Simulation summary

Q: What does HSE give for intermetallic LaGa3 (Pmmn)?
A: The lowest zone-center optical phonon frequency (negative if imaginary) is 73.60 1/cm.

Q: What does r2SCAN+SOC give for intermetallic CuGaSn (P4/nmm)?
A: The average DOS within approximately ±0.2 eV of the Fermi level is 0.354 states/eV per atom.

Q: What does vdW-DF-cx give for intermetallic Ta2WRh (Fm-3m)?
A: The elastic stiffness c44 is 109.8 GPa, the Poisson's ratio (Hill) is 0.327, the longitudinal sound velocity v_l (polycrystalline) is 4.909 km s⁻¹, the polycrystalline transverse sound velocity is 2.489 km s⁻¹ and the Debye temperature Θ_D from the average sound velocity is 328.1 K.

Task: estimate the GGA-PBEsol result for Rb2AuF (rubidium gold fluoride) (R-3m).
Answer: Debye temperature Θ_D from the average sound velocity 127.4 K

Q: What does r2SCAN+D3(BJ)-ATM give for CsNaPdH2 (cesium sodium palladium hydride) (I4mm) (+1.5% isotropic strain within the (001) plane) (remark: without LO-TO splitting)?
A: The ω_max(Γ) is 1775 1/cm.

Task: estimate the RPA@r2SCAN result for B4P2AsSb (P3m1).
Answer: formation enthalpy -0.11 eV per atom

Q: What does HSE give for gamma-TiAl (P4/mmm)?
A: The average DOS within approximately ±0.2 eV of the Fermi level is 0.552 states/eV per atom and the Fermi-surface average of v_F is 5.437 10⁵ m/s.

Q: What does LDA give for Rb2CuBr3Cl (Amm2) (in the Rb2AgBr3Cl lattice)?
A: The maximum spin magnetic moment on a single atom is 0.000 μ_B.

Experiment gives Y2S3 (P21/m) a volume of 23.57 Å³/atom (293 K, diffraction).
Task: estimate the LDA result for yttrium sulfide (P-3m1).
Answer: V/N 21.8 Å³/atom

Q: What does GGA-PBEsol give for Y4Cu4O4SSe3 (P4mm)?
A: The orientationally averaged effective hole mass (harmonic average) is 0.575 m₀, the G_Hill is 41.95 GPa, the polycrystalline Young's modulus (Hill) is 109.6 GPa, the elastic stiffness c11 is 175.1 GPa and the elastic stiffness c12 is 75.44 GPa.

Task: estimate the optB88-vdW result for Ti2CuAl5 (Cmmm).
Answer: V/N 15.1 Å³/atom

Q: What does PET-OMat-S (machine-learned potential) give for Be3Hg2ZnS6 (beryllium mercury zinc sulfide) (P3m1) (-2.4% isotropic strain within the (0001) plane) (remark: without LO-TO splitting)?
A: The ω_max(Γ) is 628 1/cm.

Task: estimate the TASK result for Rb4SeSO6 (P3m1) (remark: doubtful).
Answer: orientationally averaged effective hole mass (harmonic average) 7.143 m₀

Task: estimate the r²SCAN result for Zr2CO (R-3m) (-0.5% uniaxial strain along [0001]).
Answer: room-temperature resistivity 16.9 μΩ cm

Task: estimate the GLLB-SC result for ordered Ga0.5Al0.5N (R-3m) (uniaxially strained by +2.4% along [11-20], zero transverse strain).
Answer: computed band gap 3.81 eV

Q: What does r2SCAN+D3(BJ)-ATM give for ordered Ba2Sn0.5Si0.5O4 (Pm)?
A: The formation enthalpy is -2.81 eV per atom.

Task: estimate the GGA-PBEsol result for KSnH (potassium tin hydride) (P21/m).
Answer: V/N 26.4 Å³/atom

Q: What does r²SCAN give for BiAlO2S (P4mm)?
A: The lowest zone-center optical phonon frequency (negative if imaginary) is 127.7 1/cm, the mean high-frequency relative permittivity is 6.229, the n_∞ (orientational average) is 2.496 and the optical anisotropy Δn (n_e − n_o) is -0.387.

Q: What does GGA-PBEsol give for tetragonal zirconia ([100]–[001] shear strain: +1.5%)?
A: The elastic strain energy is 0.262 meV/atom and the τ_shear is 0.505 GPa.

Q: What does HSE give for Li2BaMg2Si2 (lithium barium magnesium silicide) (R-3m)?
A: The formation enthalpy is -0.36 eV per atom.

Q: What does LDA give for ordered MgSnP1.5As0.5 (C2) (+1.5% isotropic strain within the (001) plane)?
A: The elastic strain energy is 3.193 meV/atom and the mean biaxial stress (tension positive) is 1.339 GPa.

Q: What does r²SCAN give for ordered Mg0.6Zn0.2Cd0.2 (Imm2) (pressurized to 1 GPa)?
A: The cell length a is 4.586 angstrom, the unit-cell edge length b is 7.884 angstrom, the c-axis lattice parameter is 5.636 angstrom, the crystallographic density D_x is 4.086 g/cm^3, the mean nearest-neighbour distance is 2.718 angstrom and the shortest bond length from Mg to its first coordination sphere is 2.688 angstrom.

Task: estimate the GAM result for intermetallic ScMnFe4 (F-43m).
Answer: net spin moment 2.22 μB/atom

Q: What does WC give for RuNi2Al3 (P-3m1) (remark: doubtful: it includes the strain energy of another functional's geometry)?
A: The formation enthalpy is -0.67 eV per atom.

Q: What does HSE give for CrB-type yttrium monosilicide (+1.5% isotropic strain within the (100) plane)?
A: The V/N is 22.0 Å³/atom.

Q: What does r²SCAN give for KGaAsH (P3m1)?
A: The crystallographic density D_x is 3.611 g/cm^3, the mean nearest-neighbour distance is 2.081 angstrom, the cell length a is 4.059 angstrom, the c-axis lattice parameter is 5.955 angstrom and the mean K-site bond distance (CN = 3) is 2.576 angstrom.

Q: What does GGA-PBEsol give for intermetallic Sc2ZnAl3 (R-3m) (+0.75% isotropic strain within the (0001) plane)?
A: The average DOS within approximately ±0.2 eV of the Fermi level is 0.727 states/eV per atom, the elastic strain energy is 1.316 meV/atom and the mean biaxial stress (tension positive) is 1.563 GPa.

Q: What does GW (G0W0@PBEsol) give for ordered RhBiSe0.75S0.25 (R3) (uniaxially strained by +1.6% along [11-20], zero transverse strain)?
A: The computed band gap is 0.58 eV.

Q: What does HSE give for MoGeO2 (C2/m) (-3% isotropic strain within the (010) plane)?
A: The V/N is 11.2 Å³/atom.

Task: estimate the GGA-PBEsol result for BaCaCu2Zn2 (P-3m1) (remark: without LO-TO splitting).
Answer: ω_max(Γ) 196 1/cm

Q: What does Hartree-Fock+SOC give for lithium tetraiodoaluminate (I-4) (-1% isotropic strain within the (100) plane)?
A: The lowest zone-center optical phonon frequency (negative if imaginary) is 23.72 1/cm.

Task: estimate the PET-MAD-S 1.6 (machine-learned potential) result for Be2CuAlS4 (I-42m).
Answer: elastic stiffness c44 64.89 GPa, Poisson's ratio (Hill) 0.273, longitudinal sound velocity v_l (polycrystalline) 7.107 km s⁻¹, polycrystalline transverse sound velocity 3.974 km s⁻¹ and Debye temperature Θ_D from the average sound velocity 518.6 K